Simulation summary

Within PBEsol+D4, RbNaTeI6 in P312 (remark: without LO-TO splitting) is found to have a highest phonon wavenumber at q = 0 (without LO–TO splitting) of 174 cm^-1.
In the lab, unstrained Bi2O2Se (I4/mmm) shows a volume of 18.49 Å³/atom (diffraction). Within TM, bismuth oxyselenide in #139 (+1.5% [001] uniaxial strain) is found to have an average volume per atom of 18.5 Å³/atom.
Within r²SCAN, Ga5AlP4As2 in Pmm2 is found to have a ρ_calc of 4.259 g/cc, a mean distance to the closest neighbouring atom of 2.379 Å, a cell length a of 3.908 Å, a unit-cell parameter b of 11.72 Å, a unit-cell edge length c of 5.525 Å and an average distance from the As site to its 4 nearest neighbors of 2.432 Å.
Measurements on In0.5Al0.5N (alloy, wurtzite, P63mc) find an optical gap of 2.56 eV (film, sputtered on sapphire, degenerate n-type 10^20-10^21 cm-3, Burstein-Moss shifted). Within evGW0@r²SCAN, ordered In0.5Al0.5N in #160 (+1.6% (10-10) biaxial strain, out-of-plane dimension fixed) is found to have a computed bandgap of 1.69 eV.
Lu2CrO6 in #121 was studied in PBEsol, where its computed minimum direct band gap equals 2.405 eV.
Within HSE06, Be4Te3O in P-43m is found to have a computed bandgap of 0.58 eV.
Ti2VMo2 in R-3m was studied in HSE06, where its near-Fermi-level density of states (DOS, window half-width ≈ 0.2 eV) equals 0.892 states/eV per atom.
Within PBEsol, Li2SnGeBr6 in #146 is found to have a Debye temperature derived from elastic moduli of 144.3 K.
In the lab, BiTaO4 (Pnna) shows a volume of 13.72 Å³/atom (diffraction). Within r²SCAN, bismuth orthotantalate in #5 is found to have an average volume per atom of 15.4 Å³/atom.
KAu3S2 in P-3m1 was studied in MS1, where its electron effective mass equals 0.31 m_0.
Within r²SCAN, SrCaAuSb in #216 is found to have an average volume per atom of 28.5 Å³/atom.
Within MN15-L, MoCu3 in Pm-3m (on the lattice of MoZn3) is found to have a computed bandgap of 0.00 eV.